| Crystal | Space group | System | experiment | Functional | Cell volume per atom [Å3/atom] |
|---|---|---|---|---|---|
| HgHfO3 | R-3c | - | - | vdW-DF2 | 14 |
| tetragonal zircon BiVO4 | - | +1.5% biaxial strain parallel to (001) | unstrained BiVO4 (I41/amd): volume = 14.63 Å³/atom (diffraction) | DFT-LDA | 14 |
| RuRhP | F-43m, no. 216 | - | - | GGA-PBEsol | 14 |
| ZnTe | F-43m | - | volume = 28.22 Å³/atom (diffraction) | AFQMC | 28 |
| Sc3Al2GaN6 | P3m1, no. 156 | - | - | r²SCAN+D3(BJ) | 12 |
| AgLa2Y | I-4m2 | - | - | mBEEF | 30 |
| YAg2Zn2 | I4/mmm | +2.4% biaxial strain in the (110) plane | - | HSEsol | 19 |
| Ba2Ag2S2Se | C2/m, no. 12 | - | - | r²SCAN | 29 |
| wurtzite BP | P6_3mc, no. 186 | +0.5% biaxial strain parallel to (10-10) | unstrained BP (F-43m): volume = 11.68 Å³/atom (diffraction) | r²SCAN0 | 12 |
| MgCdO2 | R-3m | - | - | SCAN | 11 |
| CdSnSiO5 | C2/c, no. 15 | ε_[001] = -1.6%, uniaxial | - | r²SCAN | 12 |
| MgCd3S2Te2 | Fmm2, no. 42 | - | - | GGA-PBEsol | 29 |
| Cs2AgCl7 | I4/mmm, no. 139 | ε_[001] = +1.6%, uniaxial | - | MACE-MPA-0 (machine-learned potential) | 35 |
| Na2RuO2Cl4 | I4/mmm, no. 139 | - | - | r²SCAN | 20 |
| PbTiAlSnO6 | Pm | - | - | r²SCAN | 12 |
| InAl2 | C2/m | - | - | vdW-DF-cx | 20 |